According to r2SCAN, Hf1 Sc1 (#187) has a transport spin polarization (negative if minority spins dominate) of -17 %, a ħω_p (minimum over directions) of 3.44 eV, a largest principal plasma frequency of 3.50 eV, a ρλ of 13.5 10⁻¹⁶ Ω m², a ρ × λ (best axis) of 12.8 10⁻¹⁶ Ω m² and a ρ0λ along the worst transport axis of 13.9 10⁻¹⁶ Ω m².
At the r2SCAN+rVV10 level, ordered HgTe0.25S0.75 (#121) shows a ΔHf of -0.2 eV atom⁻¹.
At the r2SCAN+rVV10 level, In4Sb3As (P-43m) shows a mass density of 5.66 g/cm3, an energy relative to the most stable decomposition products of 15 meV per atom, an E_coh of 2.98 eV atom⁻¹ and an electronic DOS g(EF) of 0.00 per eV per atom.
According to PBEsol, Ag2 Au3 Zn3 (#71) has a ΔHf of -0.2 eV atom⁻¹.
At the r2SCAN level, Ge1 Nb1 Sc1 (#139) shows a mass density of 6.18 g/cm3, an energy relative to the most stable decomposition products of 20 meV per atom, an E_coh of 5.48 eV atom⁻¹ and an electronic DOS g(EF) of 0.74 per eV per atom.
At the r2SCAN level, Co2 Sc7 Te2(011) (#44) shows an E_surf of 0.8 J m-2.
At the r2SCAN+rVV10 level, Ag2 Se2 Sn1 Te1 (#36) shows a magnetic moment of 0.0 μB per atom.
At the r2SCAN level, B1 C1 Dy2 (#63) shows a mass density of 8.62 g/cm3, an energy relative to the most stable decomposition products of 159 meV per atom and an electronic DOS g(EF) of 0.60 per eV per atom.
According to r2SCAN, Ga6 Li5 (#65) has a mass density of 4.21 g/cm3, an energy relative to the most stable decomposition products of 79 meV per atom, an E_coh of 2.55 eV atom⁻¹ and an electronic DOS g(EF) of 0.23 per eV per atom.
At the r2SCAN level, Lu4 O9 Ra3 (#148) shows a modulus of elasticity in shear of 60 GPa and a Young's modulus E of 155 GPa.
At the r2SCAN+rVV10 level, the (111) surface of CrB-type YGe (Cmcm) shows a work function Φ of 3.8 eV.
At the BSE on r2SCAN level, matlockite (PbClF) (#129) shows a F K-edge XLD of 0.26 Mb and a BSE core-exciton binding energy of the first F K-edge peak of -0.1 eV.
According to r2SCAN, wurtzite AlP has a magnetic moment of 0.0 μB per atom.
At the r2SCAN level, Ba1 Fe1 O4(112) (#88) shows an E_surf of 0.4 J m-2.
According to r2SCAN, Al1 As1 S1 Zn1 (#24) has a mass density of 3.88 g/cm3, an energy relative to the most stable decomposition products of 33 meV per atom and an E_coh of 3.49 eV atom⁻¹.
At the r2SCAN level, As4 Be1 Ge2 Zn1 (#82) shows a BTE-calculated LTC along the a axis at 300 K using r2SCAN of 29.40 W/m·K, a BTE-calculated b-direction phonon thermal conductivity κph at 300 K in r2SCAN of 29.40 W/m·K, a κL along c at 300 K (r2SCAN-BTE) of 26.01 W/m·K, a Λ at κ_cum/κL = 0.5 (r2SCAN phonon BTE, 300 K) of 296.9 nm, an average lattice thermal conductivity κL at 300 K without isotope scattering (Boltzmann transport equation, r2SCAN) of 29.58 W/m·K and a proportion of heat-carrying phonon scattering due to four-phonon interactions in an r2SCAN BTE calculation at 300 K of 7.4 %.
According to HSE06, Ba3 O8 Ta2 (#166) has a calculated Eg^dir of 6.11 eV.
At the r2SCAN level, ordered Hf0.5Zr0.5O2 (#14) shows a mass density of 7.27 g/cm3, an energy relative to the most stable decomposition products of 52 meV per atom and an E_coh of 7.62 eV atom⁻¹.
According to r2SCAN+rVV10, In3 Se2(0001) (#166) has a work function Φ of 4.2 eV.
According to r2SCAN, on the structure from HSEsol, of the electrons alone, at long wavelengths, As2 Cu1 Ga3 Te2 (#115) has a n_r2SCAN of 3.447 and a r²SCAN-calculated refractive index anisotropy Δn of 0.078.
At the HSEsol level, tetragonal AgGaS2 (remark: without LO-TO splitting) shows a highest phonon wavenumber at q = 0 (without LO–TO splitting) of 372 cm-1. As measured, it has a highest zone-centre phonon of 368.3 cm⁻¹ (E(TO) mode).
At the revTPSS level, Nb1 Ni6 Zr1 (#187) shows a magnetic moment of 0.0 μB per atom.
According to r2SCAN, N1 Ta2 Zr1 (#129) has a ΔHf of -0.9 eV atom⁻¹.
At the Boltzmann equation in r2SCAN level, Cd2 O6 Sb1 Sc1 (#14) (temperature: 300) shows a κl,avg (300 K, phonon BTE, r2SCAN) of 3.96 W/m·K, a lowest directional κL at 300 K (r2SCAN) of 3.74 W/m·K, a κL,max/κL,min at 300 K (r2SCAN, BTE) of 1.17, an average phonon linewidth-to-frequency ratio at 300 K from the Boltzmann transport equation with r2SCAN of 2.88 % and a fractional contribution of intermode tunnelling to κph at T = 300 K from the phonon Boltzmann equation in r2SCAN of 11.20 %.